First-principles data

Compound & Symmetry & System & measured & Functional & Remark & Result \\
\hline
ordered Nb$_2$W$_{2.5}$Mo$_{0.5}$ & P4/mmm & uniaxial strain ε = -0.8% along [100] & - & r²SCAN & - & electronic DOS in a window of about ±0.2 eV centered on the Fermi energy 0.490 states/eV per atom; E$_{strain}$ 1.223 meV per atom; uniaxial stress (tension positive) -2.829 GPa \\
SrZrFe$_4$Ge$_4$ & C2/m & non-spin-polarized & - & LDA & doubtful: it includes the strain energy of another functional's geometry & energy difference E − E(FM start) 43.30 meV per Fe atom \\
ZnGa$_2$SnO$_6$ & R3 & - & - & PBEsol & - & effective mass of electrons 0.20 mₑ \\
ScMgAg$_2$Au$_3$ & C2 & - & - & PBEsol & - & softest optical mode frequency at q = 0 (negative if unstable) 48.99 cm^-1 \\
Sr$_4$Zn & I4/mmm & ε$_{biax}$ = +2.4% in the (100) plane & - & HSE06 & - & calculated electronic band gap 0.0 eV \\
FeCr$_2$S$_4$ & Fd-3m & uniaxial strain ε = +0.5% along [001] & unstrained FeCr2S4 (Fd-3m): volume = 17.83 Å³/atom (diffraction) & PET-OMat-S (machine-learned potential) & - & average volume per atom 18 Å3/atom \\
PbO$_2$ & Pnma & uniaxial strain ε = +1% along [010] & - & r²SCAN & - & E$_{strain}$ 0.434 meV per atom; uniaxial stress (tension positive) 1.195 GPa \\
SnPdTe$_3$Se & P3m1 & - & - & HSE06 & - & calculated electronic band gap 0.0 eV \\